DFT results

rhombohedral BiFeO3 was studied in PBEsol, where its atomic volume equals 12.1 A^3/atom. When BiFeO3 (R3c) is measured, the volume is 12.47 Å³/atom (295 K, diffraction). Within PET-OMat-S (machine-learned potential), YInN2 (P4/mmm) (biaxial ε_∥ = -2%, (001) plane) is found to have an atomic volume of 13.7 A^3/atom. ordered AsSbSe0.5Te2.5 (Pm) was studied in TPSS, where its atomic volume equals 30.5 A^3/atom. BaSrZrSnO6 (F-43m) was studied in PBEsol, where its atomic volume equals 14.1 A^3/atom. Ag2NiSn (Fm-3m) was studied in LDA, where its atomic volume equals 15.9 A^3/atom. Within PBEsol, TaWMo2Si8 (Pmmm) (biaxial ε_∥ = +1.5%, (100) plane) is found to have an atomic volume of 13.8 A^3/atom. Within r2SCAN, LuYTa2O8 (C2) is found to have an atomic volume of 12.0 A^3/atom. Within PBE+D3(BJ), ordered W0.25Mo0.75Se2 (P-6m2) (uniaxial [1-100] strain of -0.5%) is found to have an atomic volume of 19.7 A^3/atom. PtPd2 (I4/mmm) was studied in PBE, where its atomic volume equals 15.4 A^3/atom. In5BN6 (Cm) was studied in PET-OMAD-S (machine-learned potential), where its atomic volume equals 13.8 A^3/atom. wurtzite Si0.5Ge0.5 was studied in GFN1-xTB (tight binding), where its atomic volume equals 23.2 A^3/atom. Within optB88-vdW, Mg3ZnO4 (R-3m) (-1.5% biaxial strain in the (10-10) plane) is found to have an atomic volume of 9.6 A^3/atom. Si4GeC3 (P-43m) was studied in WC, where its atomic volume equals 12.8 A^3/atom. Nb2MnSi6 (C222) (biaxial ε_∥ = +3%, (001) plane) was studied in PBE, where its atomic volume equals 14.5 A^3/atom. B3AlP4 (P-4m2) was studied in MACE-MPA-0 (machine-learned potential), where its atomic volume equals 13.4 A^3/atom. Ta2S5 (Pmm2) was studied in MACE-MPA-0 (machine-learned potential), where its atomic volume equals 22.6 A^3/atom.